{"compound": "Cu2ZnHfS4", "space_group": "I-42m, tetragonal", "system": "+1.6% isotropic strain within the (001) plane", "method": "r2SCAN", "cell volume per atom [Å3/atom]": 19.9}
{"compound": "rutile MgF2", "space_group": "P42/mnm", "method": "GW (G0W0@PBE)", "calculated minimum vertical band gap [eV]": 11.38, "experiment": "band gap = 12.4 eV (reflectance)"}
{"compound": "GaAl4As4Sb", "space_group": "I-4m2, tetragonal", "method": "LDA", "calculated Eg [eV]": 0.95}
{"compound": "Cs2PtCl2Br2", "space_group": "Pmm2, orthorhombic", "system": "-2% isotropic strain within the (001) plane", "method": "rev-vdW-DF2", "cell volume per atom [Å3/atom]": 38.0}